First-principles data

Calculations on Th$_{2}$Al in #140 with MACE-MPA-0 (machine-learned potential) yield a mean atomic volume of 28.0 A^3/atom.
With GGA-PBEsol, we obtain for the (010) facet of PdNiGe$_{2}$ in #26 (12.0 Å slab) an E$_{surf}$ of 1.67 J/m².
With GGA-PBE, we obtain for In$_{3}$GaAs$_{4}$ in #215 an a-axis length of 6.078 Å.
Calculations on a (110)-oriented slab of MgIn (~9 Å thick ({100} of the parent cubic lattice), outermost In replaced by Al) with GGA-PBEsol yield a density of states within about 0.2 eV of the Fermi energy of 0.517 states/eV per atom.
With PET-MAD-S 1.6 (machine-learned potential), we obtain for Y$_{4}$P$_{2}$Se$_{3}$ in #187 a maximum phonon frequency at Γ (simulation cell) of 251.9 cm-1.
Calculations on Vac$_\text{Si}^{0}$ in Mg$_{2}$GeSiN$_{4}$ in #7 (periodic cell with 32 atoms) with GGA-PBE (remark: doubtful) yield a M$_{tot}$ per cell of 4 μ_B.
Calculations on a nanosheet of graphite (carbon) in #194 (1L) with rev-vdW-DF2 yield a cleaving energy of 0.36 J/m².
With HSE03, we obtain for a (11-20) film of CdS (about 8 Å thick, with Te for the outermost S) an E$_{vac}$ − E$_{CBM}$ of 3.52 eV.
With rev-vdW-DF2, we obtain for P substituting for S (next to 3 W) in WVS2Se2 in P3m1 (1 in 8) a substitution energy E$_{sub}$ of 1.75 eV.
Calculations on the (010) surface of Ge3STe2 in Cm (8.1 Å film) with SevenNet-0 (machine-learned potential) yield an E$_{surf}$ of 0.20 J/m².
Calculations on In$_\text{Si}$ (site 1 of 4) in GeSi$_{4}$C$_{4}$Sn in #8 (substitution level 1/12) with r²SCAN yield a substitution energy E$_{sub}$ of 1.08 eV.
With GGA-PBE, we obtain for the (100) facet of WMo in #65 (11.0 Å slab) a vacuum work function of 4.02 eV.
With HSE06@PBE, we obtain for a nanosheet of molybdenum trioxide-II (1L) a calculated minimum direct energy gap of 4.148 eV. In the lab, MoO3 (orthorhombic alpha-MoO3, Pnma) shows a smallest direct gap of 3.2 eV (nanostructure, diffuse reflectance spectroscopy).
With GGA-PBEsol, we obtain for Mo$_\text{Ta}$ (site 1 of 2) in Hf$_{2}$Ta$_{3}$NbC$_{6}$ in #10 (substitution level 1/6) a density of states within about 0.4 eV of the Fermi energy of 0.320 states/eV per atom.
Calculations on a neutral C interstitial in Hf2Ti2C3N in R-3m (32-atom cell, from the pure elements) with r2SCAN+rVV10 (remark: doubtful: it includes the strain energy of another functional's geometry) yield a defect formation energy of 4.45 eV.
With GGA-PBEsol, we obtain for the (100) surface of InGaSTe in Pmn21 (8.2 Å film) an E$_{surf}$ of 0.22 J/m².